Computed values

WVC2 (space group Pmm2, no. 25), -0.75% biaxial strain in the (100) plane | vdW-DF-C09 | mean atomic volume: 9.7 A^3/atom
SnHfO4 (space group P-42_1m, no. 113) | r2SCAN | ΔH_f: -2.79 eV/atom
Sc4HfGeSi2O14 (space group Cm), on the lattice of In4HfGeSi2O14 | r2SCAN | average electron effective mass: 2.23 m0
ordered W0.5Mo0.5Se2 (space group P2_1/m, no. 11) | r2SCAN+rVV10 | mean atomic volume: 21.3 A^3/atom
TaNbC (space group P-3m1), +1.5% biaxial strain in the (11-20) plane | PET-OMat-S (machine-learned potential) | strain energy per atom: 9.061 meV per atom | half-trace of the in-plane stress tensor (compression negative): 6.599 GPa
Na6PBi (space group R-3m), +2.4% biaxial strain in the (0001) plane | PBE+D3(BJ) | mean atomic volume: 24.4 A^3/atom
ordered PdSi0.25Ge0.75 (space group I4mm, no. 107) | PBE+rVV10L | N(E) within ~0.2 eV of E_F: 0.255 states/eV per atom
ordered Hf0.25Ti0.75O2 (space group Cm, no. 8), -1% biaxial strain in the (100) plane | PBE | longest Hf–X distance (X = first-shell neighbor): 2.324 Å | strain along the (100) plane normal: 0.990 %
RuAl2B6 (space group R-3m, no. 166), R-3m order with 42% unlike pairs | PBE | ΔH_f: -0.02 eV/atom
FeSe (space group P63/mmc), on the lattice of FeS | PBE | N(E) within ~0.2 eV of E_F: 0.891 states/eV per atom | average v_F: 3.256 10⁵ m/s | largest atomic spin magnetic moment: 0.000 μB
Ba2PbAs2 (space group Cmc21) | PBEsol | ΔH_f: -0.86 eV/atom
ordered Cd0.5Hg0.5Se0.5Te0.5 (space group Pmm2, no. 25), -3% biaxial strain in the (001) plane | Stillinger-Weber (force field) | mean atomic volume: 29.9 A^3/atom
Li2AuAs (space group Fm-3m, no. 225) | PW91 (remark: doubtful: the cell is unstable against strain in DFT) | elastic constant C11: 31.32 GPa | elastic constant C12: 70.32 GPa | elastic constant C44: 39.90 GPa
ordered InAs0.2Sb0.8 (space group P4/mmm, no. 123) | optB86b-vdW (remark: doubtful: it includes the strain energy of another functional's geometry) | ΔH_f: 0.11 eV/atom
ordered Sc0.5In0.25Ga0.25N (space group Pmmm, no. 47) | PET-OMat-S (machine-learned potential) | lowest zone-centre optic mode frequency (negative when imaginary): -60.10 cm⁻¹
Co3PdSi4 (space group R3) | GFN1-xTB (tight binding) | mean atomic volume: 12.3 A^3/atom
h-BN (space group P63/mmc) | LDA | calculated direct gap E_g,dir: 3.416 eV [observed: BN (hexagonal (layered), P63/mmc): smallest direct gap = 6.42 eV (film, 300 K, photocurrent excitation spectroscopy)]
calcium yttrium aluminate (space group I4mm, no. 107) | PBE | calculated E_gap: 3.59 eV
Au3AgSn4 (space group Pmma) | LDA (VWN) | N(E) within ~0.4 eV of E_F: 0.369 states/eV per atom
Sr2SnPbO6 (space group I4/m, no. 87) | PBEsol (remark: doubtful) | static relative permittivity: 28.9
monoclinic GaAlO3, +1.5% biaxial strain in the (001) plane, other dimensions held | PBEsol | strain energy per atom: 5.423 meV per atom
Gd3RuO7 (space group Cmcm, no. 63) | PBE+U | lattice parameter a: 10.69 Å | b-axis length: 7.401 Å | length of lattice vector c: 7.478 Å [observed: a = 10.643, b = 7.345, c = 7.38 Å (diffraction, on the paper's own axes)]
ordered In0.5Sc0.25Al0.25N (space group Cm, no. 8), -1% uniaxial strain along [100] | PET-OMat-S (machine-learned potential) | mean atomic volume: 14.2 A^3/atom
elpasolite dipotassium sodium aluminum hexafluoride, +1% biaxial strain in the (111) plane | PBE | strain energy per atom: 0.822 meV per atom | half-trace of the in-plane stress tensor (compression negative): 0.850 GPa